Computed values

Compound & Space group & System & measured & Functional & Remark & Result \\
\hline
Zr$_2$Ti$_3$C$_4$N & Immm & - & - & r²SCAN & - & mean atomic volume 11.2 Å³ per atom \\
chalcopyrite silver aluminium sulfide & I$\bar{4}$2d & Ge$_\text{S}$, 1 in 16 & AgAlS2 (I-42d): band gap = 3.19 eV (the energy of the direct band-edge exciton, at 300 K, by thermoreflectance spectroscopy, on a single crystal) & DD-RSH-CAM & doubtful & theoretical max. energy gap near E$_F$ 1.576 eV \\
MgAuF$_5$ & P$\bar{1}$ & neutral Au$_\text{Mg}$, 28-atom cell & - & r2SCAN+D3(BJ) & - & net magnetic moment of the simulation cell (spin only) 1 μB; highest spin magnetic moment among all atomic sites 0.548 μB \\
LaYAuZn & F$\bar{4}$3m & Cu$_\text{Au}$, 1 in 8 & - & PBEsol & - & ΔE$_{sub}$ 1.30 eV \\
Hf$_3$PtS$_4$Te$_4$ & P2/m & - & - & rVV10 & - & lowest optical phonon frequency at Γ (imaginary shown as negative) 27.77 1/cm \\
WInO4 & Cmmm & (010) surface, 7.0 Å film & - & HSE06 & - & theoretical band-gap energy 0.00 eV \\
Ba$_2$Au$_4$Ga$_3$Sn & C222 & Ni$_\text{Au}$ (site 2 of 3), 1 in 12 & - & HISS & - & average DOS within approximately ±0.4 eV of the Fermi level 0.351 states/eV per atom \\
TaMn2Si & Fm-3m & neutral Si vacancy, 32-atom cell & - & r²SCAN & - & avg. 1NN radial relaxation around the defect (+ outward, − inward) -0.081 Å; displacement d$_{max}$ of the most displaced host atom 0.081 Å \\
Th$_2$S$_2$SeH$_2$ & R$\bar{3}$m & sheet, 1 layer & - & r2SCAN+D3(BJ) & - & m$_e$* 0.69 m₀ \\
Y$_4$P$_3$Se & I4/mmm & neutral V$_\text{P}$ (site 1 of 2), 32-atom cell, from the pure elements & - & r²SCAN & - & formation enthalpy 4.24 eV \\
KAgRuF$_6$ & P312 & neutral He$_\text{i}$, 27-atom cell & - & mBEEF & - & net magnetic moment of the simulation cell (spin only) 6 μB \\
Heusler MnCo$_2$Ge & - & As$_\text{Mn}$, 12.5% As & - & AM05 & - & average DOS within approximately ±0.4 eV of the Fermi level 0.481 states/eV per atom; spin polarization around the Fermi energy 29.07 %; net magnetic moment of the simulation cell (spin only) 38.01 μB; highest spin magnetic moment among all atomic sites 3.022 μB \\